high-temperature V3O5 (C2/c): theory against experiment

Volume
- calculated, GGA-PBEsol: 9.962 Å³/atom
- calculated, CHGNet 0.3.0 (machine-learned potential): 10.81 Å³/atom
- calculated, r²SCAN: 10.1 Å³/atom
- calculated, PET-OMat-S (machine-learned potential): 10.85 Å³/atom
- calculated, r2SCAN+U: 10.24 Å³/atom
- lab: 10.17 Å³/atom (diffraction)